DFT results

Compound & Symmetry & System & Method & Remark & Result & experimental value \\
\hline
Ba3TiSn2O9 & P-3m1 & - & hybrid DFT (HSE06) & - & calculated band gap 4.34 eV & - \\
Sc4Ir2Cu & R-3m & - & r2SCAN+SOC & - & average volume per atom 18.6 Å³/atom & - \\
CsTlTiCl₅Br & Imm2, orthorhombic & - & r2SCANh & - & average volume per atom 29.2 Å³/atom & - \\
HfZrTa2Se8 & C2/m & - & HSE06+D3(BJ) & doubtful: it includes the strain energy of another functional's geometry & ΔHf -1.17 eV per atom & - \\
MgIn₂GeN₄ & I4̄2m, tetragonal & - & OFR2 & - & calculated band gap 0.84 eV & - \\
Ce3GaN & Pm-3m & - & DFT (r2SCAN) & doubtful & average volume per atom 23.3 Å³/atom & - \\
La₄Ti₃O₁₂ & R3̄, rhombohedral & - & DFT (r2SCAN) & - & unit cell dimension a 5.562 Å; unit-cell edge length c 26.21 Å; density 6.321 g/cc; mean nearest-neighbour distance 2.020 Å; min. La–1NN distance 2.429 Å; first-shell La bond distance (max.) 2.809 Å & a = 5.551, c = 26.178 Å (12R) \\
Ba₄PBiO & I4mm, tetragonal & shear strain of +1.5% between the [100] and [001] directions & HSEsol & - & lowest Γ-point phonon frequency excluding acoustic modes (imaginary reported as negative) 32.79 1/cm & - \\
niobium(II) oxide & Pm3̄m, cubic & at 10 GPa & BEEF-vdW & - & average DOS within approximately ±0.2 eV of the Fermi level 0.377 states/eV per atom & - \\
inverse perovskite Ti₃InN & - & uniaxial strain ε = +3% along [001] & DFT (r2SCAN) & - & calculated band gap 0.00 eV & - \\
Mg₂ZrZn₆ & P6/mmm, hexagonal & - & SevenNet-l3i5 (machine-learned potential) & - & average volume per atom 17.1 Å³/atom & - \\
Sc₃C₂ & R3̄m, rhombohedral & - & PET-OMat-S (machine-learned potential) & - & ΔHf -0.49 eV per atom & - \\
ordered Sc₀.₅Al₀.₅N & C2/m, monoclinic & uniaxial strain ε = +2% along [100] & DFT (r2SCAN) & - & calculated band gap 1.10 eV & - \\
YZn2Ge & P4/mmm & +2.4% biaxial strain in the (001) plane & SCAN+rVV10 & - & average DOS within approximately ±0.2 eV of the Fermi level 0.273 states/eV per atom; mean Fermi speed 9.554 10⁵ m/s; energy difference ΔE with respect to the unstrained lattice 11.08 meV per atom; ⟨σ∥⟩ (tension positive) 4.194 GPa & - \\
LaPt₃P & P4mm, tetragonal & - & vdW-DF2 & - & ΔHf -0.97 eV per atom & - \\
Sr₂PtH₄ & I4/mmm, tetragonal & -2% equibiaxial strain in (001) & DFT-PBEsol & - & lowest Γ-point phonon frequency excluding acoustic modes (imaginary reported as negative) 91.15 1/cm & - \\
Ti₂ZnSn & P4/mmm, tetragonal & - & HSEsol & - & bulk modulus K 127 GPa & - \\
lanthanum scandium oxide & R3̄, rhombohedral & - & hybrid DFT (HSE06) & - & average volume per atom 14.3 Å³/atom & LaScO3 (Pnma): volume 13.31 Å³/atom (diffraction) \\
GeSnS₂Te₂ & P3m1, trigonal & constrained to the TiSnS₂Te₂ lattice & DFT (LDA) & - & average DOS within approximately ±0.2 eV of the Fermi level 0.487 states/eV per atom & - \\
NbGaN₂ & P3m1, trigonal & - & hybrid DFT (HSE06) & - & ΔHf -0.43 eV per atom & - \\
HfMo5Ge2 & P-4m2 & - & MACE-MPA-0 (machine-learned potential) & - & lowest Γ-point phonon frequency excluding acoustic modes (imaginary reported as negative) 113.7 1/cm & - \\
Sc₄Ga₃N₇ & R3m, rhombohedral & constrained to the Sc₄In₃N₇ lattice & HSE12s & - & calculated band gap 1.91 eV & - \\
Al3PAsSb & P3m1 & - & M11-L & - & harmonic average of the effective mass of holes over crystal directions 0.353 m0 & - \\
Y₅InN₆ & P2/m, monoclinic & +2.4% equibiaxial strain in (010) & hybrid DFT (HSE06) & - & average volume per atom 14.7 Å³/atom & - \\
TiOsP & P6̄2m, hexagonal & - & HSEsol & - & calculated band gap 0.00 eV & band gap 0 eV (C22 (Fe2P type), a metal, no gap) \\
Ta₂Nb₇ & C2/m, monoclinic & +2% equibiaxial strain in (100) & DFT (r2SCAN) & without LO-TO splitting & highest phonon wavenumber at q = 0 (without LO–TO splitting) 196 1/cm & - \\
Na₂AuCuTe₂ & P6̄m2, hexagonal & - & DFT-PBEsol & - & lowest Γ-point phonon frequency excluding acoustic modes (imaginary reported as negative) -29.32 1/cm & - \\
Ra3SrS4 & Cmmm & - & DFT (LDA) & - & harmonic average of the effective mass of holes over crystal directions 0.600 m0 & - \\
GeHf₃C₃Sn & Pmm2, orthorhombic & - & r2SCAN+rVV10 & - & density 8.694 g/cc; mean nearest-neighbour distance 2.205 Å; unit cell dimension a 3.517 Å; b lattice parameter 3.596 Å; unit-cell edge length c 11.52 Å; Hf-site bond distance averaged over the first neighbor shell 2.158 Å & - \\
Ti₃Si₄ & I4/mmm, tetragonal & - & DFT (r2SCAN) & - & ΔHf -0.34 eV per atom & - \\
GaAl7N8 & P3m1 & - & PET-OMAD-S (machine-learned potential) & - & lattice thermal conductivity at 300 K, averaged over x, y and z 144.8 W/(m K); κL (⊥ c, 300 K) 186.1 W/(m K); lattice thermal conductivity in the c direction at 300 K 62.39 W/(m K); κl,avg (300 K, no isotope scattering) 147.9 W/(m K) & - \\
silver(I) dicyanamide & Pnma, orthorhombic & uniaxial strain ε = -1% along [001] & GW (G0W0@PBE) & - & calculated band gap 5.47 eV & - \\